Simulation summary

With r2SCAN+U, we obtain for A-site-ordered perovskite BaLaCo₂O₆ a mean atomic volume of 12.0 Å^3/atom. Calculations on a randomly substituted solid solution of Sr₀.₂₅Ba₀.₇₅Cu₂Ga (#166) with r²SCAN yield a mean atomic volume of 22.1 Å^3/atom. Calculations on a random alloy of In0.492Ga0.508P (F-43m) with r2SCAN+rVV10 yield a mean atomic volume of 22.6 Å^3/atom. With r²SCAN, we obtain for a randomly substituted solid solution of (In₀.₆₂₅Al₀.₃₇₅)₂O₃ (#167) a mean atomic volume of 11.1 Å^3/atom. With r2SCAN+rVV10, we obtain for Sc₄C₂F₃ (#164) a mean atomic volume of 12.9 Å^3/atom. Calculations on SrCaCuAl (#160) with r2SCAN+rVV10 yield a mean atomic volume of 31.1 Å^3/atom. With r²SCAN, we obtain for MgMo3S4 (P-1) a mean atomic volume of 17.7 Å^3/atom. Calculations on cubic LaAlO3 (Pm-3m) with r²SCAN yield a mean atomic volume of 10.9 Å^3/atom. Measurements on it find a volume of 11.11 Å³/atom (diffraction).